{"compound": "Ba2OI2", "space_group": "Ibam, orthorhombic", "method": "vdW-DF-cx", "ΔH_f [eV atom⁻¹]": -2.7}
{"compound": "Pb2HgS3", "space_group": "P3m1", "method": "GGA-PBEsol", "ΔH_f [eV atom⁻¹]": -0.3}
{"compound": "VTlGe2O6", "space_group": "C2/c, monoclinic", "method": "PBE+U", "ΔH_f [eV atom⁻¹]": -2.0}
{"compound": "Fe4ScY", "space_group": "F-43m, cubic", "method": "GGA-PBEsol", "ΔH_f [eV atom⁻¹]": -0.2}
{"compound": "α-MnTe", "space_group": "P63/mmc", "method": "GGA-PBE", "ΔH_f [eV atom⁻¹]": -0.2, "measured": "formation enthalpy = -108.7 kJ/mol (powder, 298 K, EMF with liquid electrolyte)"}
{"compound": "TaTiGe2Si2", "space_group": "C2, monoclinic", "method": "rSCAN", "remark": "doubtful: it includes the strain energy of another functional's geometry", "ΔH_f [eV atom⁻¹]": -0.4}
{"compound": "WMoS2Se2", "system": "sheet", "method": "PET-OMat-S (machine-learned potential)", "ΔH_f [eV atom⁻¹]": -0.7}
{"compound": "CdPbSSe", "space_group": "P-6m2, hexagonal", "method": "PBEsol+D3(BJ)", "ΔH_f [eV atom⁻¹]": -0.3}
{"compound": "NiRuSi2", "space_group": "Pmc21, orthorhombic", "method": "r²SCAN", "remark": "doubtful: it includes the strain energy of another functional's geometry", "ΔH_f [eV atom⁻¹]": -0.6}
{"compound": "NbZrHfN3", "space_group": "P3m1, trigonal", "method": "GGA-PBE", "ΔH_f [eV atom⁻¹]": -1.6}
{"compound": "AlVAs2Br2", "space_group": "I-4m2", "method": "MACE-MPA-0 (machine-learned potential)", "ΔH_f [eV atom⁻¹]": -0.3}
{"compound": "AgIn5Te3", "space_group": "P-62m, hexagonal", "method": "GGA-PBEsol", "ΔH_f [eV atom⁻¹]": 0.0}